First-principles data

Formula	Symmetry	Case	Functional	Remark	Average volume per atom [Å3/atom]	measured
Ag1 Au3 Hg10 Mg2	Cm, No. 8	-	DFT-PBEsol	-	21.5	-
Mg2Cu	Fm-3m	-	DFT-r2SCAN	-	20.2	Mg2Cu (Fddd): volume = 18.22 Å³/atom (diffraction)
Al2 Cu1 Ni1	Cmme, No. 67	-	HSEsol+SOC	-	12.3	-
Hg2 V1	I4/mmm, No. 139	-	DFT-PBEsol	-	18.0	-
Cu2SnS3	Immm	-	DFT-r2SCAN	-	16.9	Cu2SnS3 (Cc): volume = 20.06 Å³/atom (293 K, diffraction)
CdHg3Te4	I-42m	-	DFT (LDA)	-	33.1	-
Cl1 Ge1 H3	Cmc2_1, No. 36	-	PET-OMat-S+D3(BJ) (machine-learned potential)	-	15.8	-
Cd2 Pb2 S3 Se1	Pmm2, No. 25	-	DFT-r2SCAN	-	31.2	-
Co1 Pd4	I4/m, No. 87	spins antiparallel between neighbouring (001) planes	DFT-PBEsol	-	13.9	-
Bi2 O2 Se3 Sr2	C2/m, No. 12	(001) in-plane biaxial strain of +3%	DFT-PBEsol	-	25.0	unstrained Bi2 O2 Se3 Sr2 (P21/c): volume = 24.33 Å³/atom (295 K, diffraction)
Hg1 Mg2 Pb1 Te4	C2/m, No. 12	-	DFT-r2SCAN	-	29.1	-
Cr1 H6 La1	R-3m, No. 166	-	BLYP	doubtful: it relaxed to a cell whose proportions differ from the given one's by over 8%	10.2	-
Ba5 Ga5 Ge1	P-6m2, No. 187	-	N12	-	29.1	-
Ac2CrAlO6	P4/mmm	-	CHGNet 0.3.0 (machine-learned potential)	not the ground state	12.2	-
S1 Sr1	Pm-3m, No. 221	at 4.5 GPa	AM05	-	22.1	S1 Sr1 (Fm-3m) at ambient pressure: volume = 27.14 Å³/atom (diffraction)
Al3 Co1 Cu2 Sc3	P-62m, No. 189	-	MS-B86bl	-	16.5	-